First-principles data

Formula & Symmetry & System & Functional & Remark & Result & experiment \\
\hline
B19 AuTi & - & - & WC & - & density of states N(E) averaged over approximately E$_{F}$ ± 0.4 eV 1.060 states/eV per atom; spin polarisation of the electronic states near the Fermi level 7.95 %; largest atomic spin magnetic moment 0.432 Bohr magnetons & ordered moment = 0.15 μB (orthorhombic Pmma, for Ti, neutron diffraction) \\
CdMg$_{3}$Ca$_{2}$Ba$_{2}$ & Cmm2 & 2 + 2 superlattice & GGA-PBEsol & - & atomic volume 33.3 Å3/atom & - \\
Hf$_{4}$Sc$_{2}$AsP & Amm2 & 1 + 1 superlattice & DFT-LDA & doubtful: it includes the strain energy of another functional's geometry & heat of formation -0.73 eV atom⁻¹ & - \\
Cu$_{2}$GeTeSe$_{2}$ & Cmc2$_{1}$ & - & rSCAN & - & atomic volume 23.2 Å3/atom & - \\
NbMoAs2 & Imm2 & 1 + 1 superlattice & r2SCAN meta-GGA & - & heat of formation -0.53 eV atom⁻¹ & - \\
BiCs$_{2}$SbS$_{4}$ & R3m & 2 + 2 superlattice & PET-OMAD-S (machine-learned potential) & - & heat of formation -0.75 eV atom⁻¹ & - \\
Ni$_{2}$PtPdGe$_{2}$ & P2$_{1}$/m & 2 + 2 superlattice & PET-OMat-S (machine-learned potential) & - & B$_{0}$ 171 GPa & - \\
TaSe2 & - & sheet, two layers, parallel, Se over Se & r2SCAN+rVV10 & - & density of states N(E) averaged over approximately E$_{F}$ ± 0.2 eV 0.548 states/eV per atom & - \\
Al$_{3}$CuSc$_{2}$ & P3m1 & - & HSE06 hybrid DFT & doubtful: it includes the strain energy of another functional's geometry & heat of formation -0.47 eV atom⁻¹ & - \\
Hf$_{2}$SiGeO$_{8}$ & I$\bar{4}$m2 & 1 + 1 superlattice & r2SCAN meta-GGA & - & atomic volume 11.1 Å3/atom & - \\
Cu$_{2}$Ni$_{2}$Sr$_{2}$SiGe & P3m1 & 1 + 1 superlattice & PET-OMat-S (machine-learned potential) & - & Voigt–Reuss–Hill shear modulus 30.14 GPa; Young's modulus (Voigt–Reuss–Hill average) 78.34 GPa; ω$_{max}$(Γ) of the simulation cell 314.4 cm^-1; ν$_{H}$ 0.300; polycrystalline longitudinal elastic wave velocity v$_{l}$ 4.374 km/s; transverse acoustic velocity v$_{T}$ in polycrystalline form 2.339 km/s & - \\
Cu$_{2}$SiGeAs$_{2}$Te$_{2}$ & R3m & 1 + 1 superlattice & PET-OMat-S (machine-learned potential) & - & heat of formation -0.02 eV atom⁻¹ & - \\
Zr3Cd & Pm-3n & - & HSE12 & - & density of states N(E) averaged over approximately E$_{F}$ ± 0.4 eV 0.507 states/eV per atom & - \\
Hg2SeS & P-4m2 & 1 + 1 superlattice & GGA-PBEsol & - & B$_{0}$ 55 GPa & - \\
Ir$_{6}$MoMn & P$\bar{6}$m2 & 1 + 1 superlattice & GGA-PBEsol & - & atomic volume 13.9 Å3/atom & - \\
AlNi$_{2}$SiGe$_{2}$ & P1 & - & r2SCAN meta-GGA & - & atomic volume 13.8 Å3/atom & - \\
CuNiPtFe & I$\bar{4}$m2 & - & r2SCAN meta-GGA & - & atomic volume 12.5 Å3/atom & - \\
Cu$_{4}$YLaLi$_{2}$P$_{4}$ & P$\bar{3}$m1 & 2 + 2 superlattice & PET-MAD-S 1.6 (machine-learned potential) & - & heat of formation -0.91 eV atom⁻¹ & - \\
PtNiYbAs$_{2}$ & P4/mmm & 2 + 2 superlattice & HSE06 hybrid DFT & doubtful: it includes the strain energy of another functional's geometry & heat of formation -0.73 eV atom⁻¹ & - \\
PtSi$_{2}$ & Fm$\bar{3}$m & - & HSE06 hybrid DFT & - & calculated bandgap 0.00 eV & - \\
CoSi$_{2}$ & I4/mcm & - & r2SCAN meta-GGA & - & mass per unit volume 5.387 g cm⁻³; mean NN distance 2.374 Å; unit-cell edge length a 5.436 Å; c-axis length 4.803 Å; mean interatomic distance between silicon and its 15 nearest neighbouring atoms 2.726 Å & CoSi2 (cubic, Fm-3m): density = 4.95 g/cm³ \\
YScN2 & P4/mmm & 3 + 3 superlattice & PET-OMat-S (machine-learned potential) & - & B$_{0}$ 167 GPa & - \\
Hf2CdC & Cmcm & - & r2SCAN meta-GGA & - & heat of formation -0.70 eV atom⁻¹ & - \\
GaNbTa & I4mm & - & OFR2 & - & spectral reflectance at 589 nm 52.10 %; index of refraction n for 589 nm light 3.553; imaginary refractive index (589 nm) 2.990; index of refraction n for 193 nm light 1.791; imaginary refractive index (193 nm) 2.949 & - \\